Y2CaS3O (Cm, #8)
functional: HSE06
theoretical band gap: 3.45 eV

intermetallic NiCo2Sn2 (P3m1, #156)
functional: HSE03
theoretical band gap: 0.00 eV

Mn2GeTe4 (I-42m, #121)
functional: GW (G₀W₀@r2SCAN)
theoretical band gap: 0.83 eV

SiSn (P63mc, #186)
functional: evGW0@r2SCAN
theoretical band gap: 0.97 eV

AlZnSbTe (R3m, #160), under uniaxial strain of -1% in the [1-100] direction
functional: HSE06
theoretical band gap: 1.99 eV

Ga3Hg3Te2SeI3 (P31m, #157)
functional: HSE06+D3
theoretical band gap: 1.54 eV

cesium lanthanum telluride (CsLaTe2) (R3m, #160), under uniaxial strain of +2.4% in the [11-20] direction
functional: TASK
theoretical band gap: 2.96 eV

GeF4 (I-43m), at 2 GPa
functional: vdW-DF3-opt1
theoretical band gap: 4.84 eV

cadmium mercury telluride (CdHgTe2) (P-4m2, #115), (2,2) superlattice
functional: TASK
theoretical band gap: 0.76 eV

silver arsenide (Ag3As11) (Cm, #8), (001) in-plane biaxial strain of -2%
functional: DSH
theoretical band gap: 0.85 eV

intermetallic Ti2PtPd (Cmmm, #65)
functional: LDA (VWN)
theoretical band gap: 0.00 eV

Al2Cu2NiIrMo2 (P-4m2, #115)
functional: HSE06
theoretical band gap: 0.00 eV

Sn2SiGe2 (R3m)
functional: HSE06
theoretical band gap: 0.00 eV

intermetallic LaAu2AgAl2 (P-3m1, #164)
functional: r2SCAN+SOC
theoretical band gap: 0.00 eV

bismuth niobium oxide (BiNbO4) (C2/c, #15)
functional: DSH+SOC
theoretical band gap: 3.95 eV
observed: BiNbO4 (phase not stated): band gap = 2.6 eV

ScZrRuRh (F-43m)
functional: r2SCAN+SOC
theoretical band gap: 0.00 eV

B4 MgSe
functional: RS-DDH
theoretical band gap: 4.24 eV
observed: MgSe (zinc blende, F-43m): band gap = 4.05 eV (300 K)

GeSe2 (I-42d, #122), under biaxial strain of +3% in the (110) plane, other dimensions fixed
functional: HSE06
theoretical band gap: 2.74 eV
observed: unstrained GeSe2 (amorphous): optical gap = 2.2 eV (optical absorption)

intermetallic CuTaSn (P63/mmc, #194)
functional: SCAN
theoretical band gap: 0.00 eV

rock salt BaO (Fm-3m, #225)
functional: LDA
theoretical band gap: 1.86 eV
observed: band gap = 4.2 eV (single crystal)

L12 SnPd3
functional: HSE06
theoretical band gap: 0.00 eV

Ca4Pt (Pm-3m), on the lattice of Ca4Ni
functional: HISS
theoretical band gap: 0.00 eV

TaMoGa (I4mm)
functional: r²SCAN
theoretical band gap: 0.00 eV

Ca3SiO (Imma), -1.2% uniaxial strain along [010]
functional: HSE06
theoretical band gap: 0.48 eV
observed: unstrained Ca3SiO (Imma): band gap = 0.87 eV (powder, diffuse reflectance)